Computed values

a learned potential, on a structure that the potential relaxed and DFT didn't gives TlAgF6 (space group P-1) a volume by a learned potential, on a structure that it relaxed and DFT didn't of 13.36 Å³ per atom, a formation energy by a learned potential, on a structure that it relaxed and DFT didn't of -1.346 eV per atom and an energy above rivals by a learned potential, on a structure that it relaxed and DFT didn't of 39 meV per atom.

DFT (r2SCAN) predicts that half-Heusler TaCoSn (space group F-43m) has a formation energy of -0.2 eV/atom.

DFT (r2SCAN) gives Fe4Co5Ga (space group C2/m) a largest atomic moment of 3.07 μB, a magnetisation of 2.03 T, a size of the spin polarisation at Fermi level of 83 % and a lead of parallel spins over the best other order of 172 meV per magnetic atom.

DFT (PBE) gives α-NaHg a density of 6.97 g/cm³, an energy above competing phases of -24 meV/atom, a cohesive energy of 0.89 eV/atom and a states at Fermi level of 0.38 per eV per atom.

DFT (r2SCAN) gives Ho6Rh2Au (space group P-6) a density of 10.58 g/cm³, an energy above competing phases of 76 meV/atom and a states at Fermi level of 0.94 per eV per atom.

r²SCAN+rVV10 gives Cs2Be2O3 (space group Fmm2) a density of 3.94 g/cm³ and a cohesive energy of 4.83 eV/atom.

r²SCAN+rVV10 gives ClO2F (space group P-1) a theoretical least direct gap of 3.30 eV.

DFT (PBE) predicts that NaCrTe2 (space group P-3m1) has a largest atomic moment of 3.05 μB, a magnetisation of 0.33 T and a lead of parallel spins over the best other order of 0.0 meV per magnetic atom. Experimentally, it has a saturation moment per atom of 0.65 μB (single crystal, in a saturating field, 2 K, SQUID magnetometry).